Benchmark for Pu3Si2 (P4/mbm)

Lattice constant c. Calculations give 4.014 Å with GGA-PBEsol. Experiment gives 4.048 Å (X-ray diffraction) and 4.064 Å (tetragonal).

Lattice constant a. Calculations give 7.319 Å with GGA-PBEsol. In the lab it is 7.483 Å (X-ray diffraction) and 7.506 Å (tetragonal).

Density. Calculations give 12.14 g/cm³ with GGA-PBEsol. In the lab it is 11.33 g/cm³ (tetragonal).